DFT results

1. LiMg6InO8 in P4/mmm, +1.5% biaxial strain in the (110) plane, other dimensions held: PBE effective mass of electrons 0.36 mₑ
2. Nb$_{2}$Mo$_{2}$Se$_{5}$Te$_{3}$ in No. 6, +0.8% axial strain in the [001] direction: LDA electronic DOS in a window of about ±0.4 eV centered on the Fermi energy 0.442 states/eV per atom
3. Ge$_{2}$SeTe in No. 156, +0.75% axial strain in the [11$\bar{2}$0] direction: PBEsol volume per atom 24 Å³/atom
4. Re$_{2}$Se$_{3}$Te in No. 156, constrained to the W$_{2}$Se$_{3}$Te lattice: LDA magnetic moment 0.0 μB/atom
5. MgZn$_{2}$O$_{3}$ in No. 186: PBE+D3(BJ) calculated minimum vertical band gap 1.327 eV; vs lab value: MgZn2O3 (alloy, P63mc): band gap 3.99 eV (film, optical transmission)
6. SnSiO$_{4}$ in No. 5: r2SCAN (remark: doubtful: it includes the strain energy of another functional's geometry) E$_{f}$ -2.2 eV atom⁻¹
7. WMoTe4, sheet, +2.4% biaxial strain in its plane: HSE06@PBE IP 5.0 eV
8. TiSi$_{2}$N$_{4}$ in No. 160: PBEsol volume per atom 9 Å³/atom
9. BaTaO3 in Pm-3m, +2% biaxial strain in the (111) plane, other dimensions held: PBEsol electronic DOS in a window of about ±0.2 eV centered on the Fermi energy 0.242 states/eV per atom, strain energy E$_{s}$ 13.40 meV atom⁻¹, mean in-plane stress (negative in compression) 8.088 GPa
10. SnGe in No. 186, under biaxial strain of +2.4% in the (11$\bar{2}$0) plane, other dimensions fixed: PET-OMAD-S (machine-learned potential) strain energy E$_{s}$ 11.00 meV atom⁻¹, mean in-plane stress (negative in compression) 2.483 GPa
11. MnBi$_{2}$Te$_{4}$, 2D slab: PBE+U highest spin moment of any atom 4.606 μB
12. In$_{5}$Ga$_{3}$Te$_{8}$ in No. 5: PET-OMAD-S (machine-learned potential) bulk elastic modulus 23 GPa
13. CaSnSe2Te, sheet, on the lattice of PbSnSe2Te: r2SCAN electronic DOS in a window of about ±0.2 eV centered on the Fermi energy 0.829 states/eV per atom
14. HgCePd in No. 189: PBEsol E$_{f}$ -0.6 eV atom⁻¹
15. HfTa$_{2}$MoC$_{4}$ in No. 160: SCAN electronic DOS in a window of about ±0.2 eV centered on the Fermi energy 0.310 states/eV per atom
16. matlockite-type PbFI: LDA+SOC calculated energy gap 1.6 eV
17. PbSiGe$_{2}$ in No. 115, +2.4% axial strain in the [100] direction: PBEsol length of lattice vector c 5.956 Å, calculated density 6.051 g/cm³, nearest-neighbor distance averaged over all atoms 2.515 Å, d$_{min}$(Si–first shell) 2.451 Å, longest center-to-vertex distance in the Si coordination polyhedron 2.473 Å, mean transverse strain ε$_{trans}$ -0.605 %
18. AuCu3-type ScIn$_{3}$ in No. 221, (001)-plane biaxial strain: +2%: PET-MAD-S 1.6 (machine-learned potential) volume per atom 23 Å³/atom; vs lab value: unstrained ScIn3 (Pm-3m): volume 22.18 Å³/atom (diffraction)
19. HfZr$_{2}$TiN$_{4}$ in No. 67: LDA (remark: doubtful: it includes the strain energy of another functional's geometry) energy relative to the I4/mmm ordering -8.950 meV atom⁻¹
20. PdP$_{2}$ in No. 15: PBE0 calculated minimum vertical band gap 1.956 eV
21. rhombohedral Fe₄Pd₂AlBi in No. 160: PBE electronic DOS in a window of about ±0.2 eV centered on the Fermi energy 0.629 states/eV per atom, spin polarization near E$_{F}$ -38.51 %, highest spin moment of any atom 2.871 μB
22. WMoS$_{4}$, 2D slab, -0.75% equibiaxial in-plane strain: GFN1-xTB (tight binding) calculated energy gap 1.9 eV
23. K$_{2}$CaC$_{2}$O$_{6}$ in No. 166: r2SCAN lattice parameter along the a axis 5.396 Å, length of lattice vector c 17.97 Å, calculated density 2.620 g/cm³, nearest-neighbor distance averaged over all atoms 1.666 Å, d$_{min}$(K–first shell) 2.828 Å, longest center-to-vertex distance in the K coordination polyhedron 2.945 Å; vs lab value: a = 5.387, c = 18.16 Å (diffraction), density 2.61 g/cm³ (bütschliite, X-ray density)
24. K$_{5}$RbS$_{6}$ in No. 38: PBE total (electronic + ionic) dielectric constant 6